DFT results

The (10-10) surface of LiAuSn2 in P-3m1 (7.5 Å film) was studied in PBEsol, where its work function φ equals 3.58 eV.

The (11-20) surface of WC-type TaC in P-6m2 (7.6 Å film) was studied in PBEsol, where its work function φ equals 4.05 eV. In experiments on TaC (Fm-3m), the work function is 3.8 eV.

A (001) thin film of CuNi (film thickness ~8 Å, {311}-oriented with respect to the parent cubic axes, Ag in place of the outermost Cu) was studied in r²SCAN (remark: doubtful), where its work function φ equals 4.26 eV.

a L12 Fe3Pd(1 1 1) slab (slab thickness = 4.3 Å) was studied in r²SCAN, where its work function φ equals 4.70 eV.

The (111) surface of RhAl3 in Pm-3m (13.3 Å film) was studied in PBEsol, where its work function φ equals 4.37 eV.

Within revPBE+D3(BJ), a rock-salt indium nitride(1 1 0) slab (slab thickness = 9.8 Å) is found to have a work function φ of 4.29 eV.

Within revPBE, the (001) surface of Co in Fm-3m (5.3 Å film) is found to have a work function φ of 4.14 eV. When Co (fcc, Fm-3m) is measured, the work function is 5 eV.

Within LDA, the (10-10) surface of Ta5NbN6 in P-62m (4.5 Å film) is found to have a work function φ of 4.57 eV.

The (101) surface of ThCr2Si2-type SrCo2P2 in I4/mmm (7.1 Å film) was studied in WC, where its work function φ equals 3.93 eV.

Within PBEsol, a 2D form of tantalum disulfide in R-3m (layer count 2) is found to have a work function φ of 5.16 eV. Measurements on TaS2 (P63/mmc) find a work function of 5.6 eV.

The (0001) surface of Ge in P63/mmc (7.4 Å film) was studied in revPBE, where its work function φ equals 3.63 eV. In the lab, Ge (Fd-3m) shows a work function of 4.8 eV (in vacuum).

Within PBEsol, a gamma-CuTi(1 0 1) slab in P4/nmm (slab thickness = 8.3 Å) is found to have a work function φ of 3.95 eV.

Within PBE, the (110) surface of IrRh in Pmmm (4.4 Å film) is found to have a work function φ of 5.31 eV.

Within PBE, the (010) surface of TiPtSi2 in Pmc21 (19.9 Å film) is found to have a work function φ of 4.67 eV.

a tetragonal titanium hydride(1 0 1) slab (slab thickness = 12.7 Å) was studied in LDA, where its work function φ equals 4.52 eV.

a fcc aluminum(0 0 1) slab (slab thickness = 10.1 Å) was studied in SCAN, where its work function φ equals 4.35 eV. In experiments on it, the work function is 4.41 eV (fcc, (001) face).

an AuNi2(1 0 0) slab in C2/m (slab thickness = 13.1 Å) was studied in PBE, where its work function φ equals 5.12 eV.

A (11-20) thin film of HfZr (around 8 Å in thickness) was studied in LDA, where its work function φ equals 3.39 eV.

Within PBE+D3(BJ), a 2D form of MoPdS6Ti in Cm (layer count 3) (remark: doubtful) is found to have a work function φ of 5.62 eV.

a C40 HfSn2(0001) slab (slab thickness = 7.6 Å) was studied in PBEsol, where its work function φ equals 4.07 eV.

A sheet of CrSeTe in P3m1 (1 layer) was studied in PBEsol (remark: doubtful), where its work function φ equals 5.04 eV.

Within PBE, a niobium phosphide(1 1 0) slab in I4_1md (slab thickness = 3.5 Å) is found to have a work function φ of 4.30 eV.

The (010) surface of FeB-type YNi in Pnma (4.1 Å film) was studied in PBE (remark: doubtful), where its work function φ equals 2.52 eV.

Within PBEsol, a (010) thin film of iron diantimonide (approximately 13 Å thick, with Sn on the outermost Sb sites) (remark: doubtful) is found to have a work function φ of 4.08 eV.

Within r²SCAN, a titanium monosilicide(0 1 0) slab in Cmmm (slab thickness = 12.3 Å) is found to have a work function φ of 3.57 eV.

Within PBE, the (101) surface of L10 NiFe in P4/mmm (10.1 Å film) is found to have a work function φ of 4.75 eV.

Within LDA, As replacing Te (As_Te) (next to 3 Bi and 3 Sb) in a sheet of BiGeSbTe4 (x_As = 25%) (remark: doubtful) is found to have a work function φ of 5.37 eV.

a N2TiZr3(0 1 0) slab in Amm2 (slab thickness = 15.4 Å) was studied in PBEsol, where its work function φ equals 3.39 eV.

A 2D form of HfS4Se2Sn3Te2 was studied in PBE (remark: doubtful), where its work function φ equals 5.17 eV.

a MnP-type nickel monosilicide(1 0 0) slab (slab thickness = 12.8 Å) was studied in PBE, where its work function φ equals 4.77 eV. As measured, NiSi (Pnma) has a work function of 4.84 eV (approximate value).

Within PBE, a MoW2(10-10) slab in P-3m1 (slab thickness = 7.7 Å) is found to have a work function φ of 4.37 eV.

The (001) surface of Pd in Fm-3m (9.8 Å film) was studied in r²SCAN, where its work function φ equals 5.08 eV. As measured, Pd (Fm-3m) has a work function of 5.12 eV (given as minus the chemical potential of the bulk metal).